DFT results

Task: estimate the r2SCAN+D3(BJ)-ATM result for 1T-hafnium disulphide in P-3m1 (under uniaxial strain of +2% in the [1-100] direction, other dimensions fixed) (remark: without LO-TO splitting).
Answer: highest zone-center phonon 328 cm⁻¹
In the lab, unstrained HfS2 (P-3m1) shows a highest zone-centre phonon of 336 cm⁻¹ (single crystal, Raman scattering).